PtC4O2N2H10Cl2 (P-1) by HSE06 -> theoretical least direct gap 4.33 eV, theoretical band gap with spin-orbit coupling 4.04 eV
LiNbO3-type O3TiZn (R3c, rhombohedral), Ir-for-Ti substitution (Ir_Ti) by the study of a defect (r²SCAN, against HSE06's band edges) -> defect's formation energy in mid-gap, under the growth that favours it 1.07 eV
Cd2Ge2As3P (C2) by the study of doping limits (r²SCAN+rVV10, against HSE06's band edges) -> n-type doping limit below the conduction-band bottom -0.36 eV, p-type doping limit above the valence-band top -0.24 eV
O4SiZn2 phase II by r2SCAN -> shear modulus 47 GPa, Young's modulus 127 GPa
orthorhombic NdNi4Si (Cmmm, orthorhombic) by r2SCAN -> bulk modulus 159 GPa
(10-12) trigonal As2MnO6 surface (P-31m, trigonal) by r2SCAN -> ionization energy 5.71 eV
MgSn(AsO4)2 (C2/m) by r2SCAN -> volume 12.3 Å³ per atom
(001) monoclinic Pd3S2Sb2 surface (C2/m, monoclinic) by r2SCAN -> surface energy 0.31 J/m²
monoclinic Cl5SrY (C2/c, monoclinic) by r2SCAN -> volume 24.4 Å³ per atom
chalcopyrite CdGeP2 (I-42d, tetragonal) by r²SCAN+rVV10 -> volume 22.2 Å³ per atom; vs experiment: volume 22.15 Å³/atom (diffraction)
rhombohedral Ac3N2 (R-3m, rhombohedral) by r2SCAN -> magnetic moment 0.00 μB per atom
orthorhombic Hg2Mg3Se5 (Cmc21, orthorhombic) by r2SCAN -> electronic permittivity by r2SCAN 5.85